[PET-OMAD-S (machine-learned potential)] alpha-PtTi, (100) face, thickness t = 6.9 Å: surface energy γ = 2.02 J m-2
[GGA-PBEsol] tetragonal SnZnCu2S4 (I-42m, no. 121), As on the S site (AsS), substituted fraction x = 1/16: lattice constant a = 5.375 angstrom, c lattice constant = 10.85 angstrom, mean distance between the dopant and its 4 nearest neighbours = 2.408 angstrom, lattice volume change on a per-atom basis = 0.805 %
[GGA-PBEsol] MgZnO2 (R3m), Li substituting for Zn (site 1 of 2), 1 in 8: lattice constant a = 3.218 angstrom, c lattice constant = 31.50 angstrom, mean distance between the dopant and its 4 nearest neighbours = 1.988 angstrom, lattice volume change on a per-atom basis = -0.869 %
[GGA-PBE] Mg2ZnO3 (C2/m), (100) surface, 6.4 Å film: E_vac − E_CBM = 2.88 eV
[rSCAN] rock salt SrTe (Fm-3m, no. 225), I on the Te site (ITe), substituted fraction x = 1/16: computed largest spacing between adjacent energy levels near the Fermi level = 2.151 eV, computed HOMO-LUMO gap = 0.000 eV; vs observed: undoped SrTe (Fm-3m): smallest direct gap 3.6 eV (optical spectroscopy)
[WC] tetragonal MoWN (I41md, no. 109), (110) face, thickness t = 7.5 Å: electronic DOS in a window of about ±0.2 eV centered on the Fermi energy = 0.583 states/eV per atom
[GGA-PBEsol] lonsdaleite Ge, (11-20) face, d_slab = 10.0 Å, hydrogen termination: E_vac − E_VBM = 4.46 eV
[DFT-LDA] tetragonal TaRb3O8 (I-42m, no. 121): cell volume per atom = 15.3 Å^3/atom; vs observed: volume 16.76 Å³/atom (diffraction)
[GGA-PBE] monoclinic RhSi (P21/c, no. 14), (010) face, thickness t = 9.2 Å: E_vac − EF = 4.55 eV
[r²SCAN+SOC] rhombohedral ordered CoSi0.25Ge0.75 (R3, no. 146), Bi on the Si site (BiSi), substituted fraction x = 1/4 (remark: doubtful: it includes the strain energy of another functional's geometry): substitution energy E_sub = 3.66 eV
[GGA-PBEsol] orthorhombic MnSeO3 (Pnma, no. 62), (100) face, thickness t = 6.0 Å (remark: not the ground state): surface energy γ = 0.44 J m-2
[HSE06@PBE] 2H-AlN, neutral Al vacancy (VAl), 36 atoms/cell: computed largest spacing between adjacent energy levels near the Fermi level = 3.221 eV, computed HOMO-LUMO gap = 0.912 eV, cell spin magnetic moment = 3 μ_B, largest atomic spin magnetic moment = 0.223 μ_B; vs observed: undoped AlN (wurtzite, P63mc): band gap 6.23 eV
[AM05] Hf4Co7Ge6 (Im-3m), neutral Hf vacancy, 34-atom cell, from the pure elements (remark: doubtful: it includes the strain energy of another functional's geometry): energy of formation = 3.43 eV
[r²SCAN+D3(BJ)-ATM] tetragonal Cu2ThSi2 (I4/mmm, no. 139), (100) face, thickness t = 8.2 Å: electronic DOS in a window of about ±0.2 eV centered on the Fermi energy = 0.434 states/eV per atom
[RPBE] NaPd3O4 (Pm-3n), Hf substituting for Na, 1 in 4: electronic DOS in a window of about ±0.4 eV centered on the Fermi energy = 0.251 states/eV per atom
[r²SCAN+D3(BJ)] 3R-In2ZnS4, neutral Zn antisite on the In site (ZnIn) (4-fold site), 28 atoms/cell: computed largest spacing between adjacent energy levels near the Fermi level = 1.456 eV, computed HOMO-LUMO gap = 0.000 eV; vs observed: undoped In2ZnS4 (R3m): band gap 2.86 eV (single crystal, optical absorption at room temperature)
[GGA-PBEsol] hexagonal BiIn2 (P63/mmc, no. 194): lattice constant a = 5.404 angstrom, c lattice constant = 6.607 angstrom, theoretical density = 8.719 g cm⁻³, mean nearest-neighbour distance = 3.181 angstrom, minimum interatomic distance = 3.120 angstrom; vs observed: a = 5.496, c = 6.579 Å (C7)
[PET-MAD-S 1.6 (machine-learned potential)] Al6P5N (P31m): bulk modulus K = 96 GPa
[GGA-PBE] rhombohedral NbZrC2 (R-3m, no. 166), (11-20) face, thickness t = 6.5 Å: E_vac − EF = 3.52 eV
[GGA-PBEsol] orthorhombic HfSiO4 (Cmmm, no. 65), (010) face, thickness t = 13.0 Å: mean nearest-neighbour distance = 1.846 angstrom, film thickness measured between the outermost atomic centers = 12.32 angstrom, minimum interatomic distance = 1.739 angstrom
[GGA-PBE] orthorhombic RbBr (Immm, no. 71), Sr on the Rb site (SrRb), 25% Sr doping, +3% biaxial strain in the (110) plane (remark: doubtful): lattice constant a = 4.901 angstrom, lattice volume change on a per-atom basis = 1.046 %
[MACE-MPA-0 (machine-learned potential)] monoclinic Ga3InAs3Sb (Cm, no. 8): cell volume per atom = 26.7 Å^3/atom
[rev-vdW-DF2] CrSiTe3 (R-3), neutral C interstitial, 30-atom cell: cell spin magnetic moment = 16 μ_B, largest atomic spin magnetic moment = 3.029 μ_B
[rSCAN] hexagonal ordered Sc0.625Al0.375N (P-6m2, no. 187), C on the N site (CN) (site 1 of 5), 12.5% C doping: cell spin magnetic moment = 1 μ_B, largest atomic spin magnetic moment = 0.466 μ_B
[BLYP] cubic IrNb3 (Pm-3n, no. 223), neutral Nb antisite on the Ir site (NbIr), supercell of 32 atoms, under niobium-rich conditions (remark: doubtful: it includes the strain energy of another functional's geometry): energy of formation = 0.50 eV
[HSE06@PBE] tetragonal GeS2 (P42/nmc, no. 137), sheet, 4L: computed band-gap energy = 2.21 eV; vs observed: bulk GeS2 (amorphous): optical gap 3.2 eV (298 K, approximate)
[GGA-PBEsol] KScSTe (R3m), (11-20) surface, 8.1 Å film (remark: doubtful: it includes the strain energy of another functional's geometry): surface energy γ = 0.44 J m-2
[GGA-PBEsol] orthorhombic La2BC3 (Amm2, no. 38): electronic DOS in a window of about ±0.4 eV centered on the Fermi energy = 0.309 states/eV per atom, Γ-point frequency of the computational cell's topmost phonon branch = 1654 cm^-1
[PBE+D3] trigonal ZnCdSSe (P3m1, no. 156), biaxially strained by -1% in the ordered crystal's own (0001) plane: computed largest spacing between adjacent energy levels near the Fermi level = 1.057 eV, computed HOMO-LUMO gap = 1.057 eV; vs observed: Cd0.5Zn0.5S0.5Se0.5 (wurtzite, P63mc): band gap 2.43 eV (film, 300 K, optical transmission)
[PET-OMat-S (machine-learned potential)] monoclinic Ga4RbCs3S8 (C2, no. 5): arithmetic mean of the Voigt and Reuss shear moduli = 5.98 GPa, Young's modulus E in the Hill approximation = 15.62 GPa, Γ-point frequency of the computational cell's topmost phonon branch = 370.0 cm^-1, ΔH_mix relative to CsGaS2 (C2/c) and RbGaS2 (C2/c) = 1.885 meV/atom, Poisson's ratio (Voigt–Reuss–Hill average) = 0.306, vL (polycrystal) = 2.563 km/s
[GGA-PBE] rhombohedral HfSnGe2 (R3m, no. 160), (11-20) face, thickness t = 8.7 Å (remark: doubtful: the cells may differ in a second way, such as a distortion that only some of them made, so their differences needn't come from the stated change): electronic DOS in a window of about ±0.2 eV centered on the Fermi energy = 0.609 states/eV per atom
[HSEsol] ScCuS2 (P3m1): computed band-gap energy = 1.79 eV; vs observed: band gap 2.05 eV (powder, diffuse reflection spectroscopy)